## Fe$_{2}$CoPd (Amm2)
MACE-MPA-0 (machine-learned potential) results
volume: 12.8 Å³ per atom

## ordered Hf$_{0.25}$Ti$_{0.75}$Si$_{0.5}$Ge$_{0.5}$ (Pm)
DFT (PBEsol) results
volume: 15.9 Å³ per atom

## ordered Sn$_{0.5}$Ge$_{0.5}$S$_{1.5}$Se$_{0.5}$ (Ima2)
SevenNet-0 (machine-learned potential) results
volume: 23.5 Å³ per atom

## delta-TiH2 (Fm-3m), -1.5% biaxial strain in the (110) plane
DFT (PBE) results
volume: 7.2 Å³ per atom
measured: unstrained TiH2 (Fm-3m): volume = 7.42 Å³/atom (diffraction)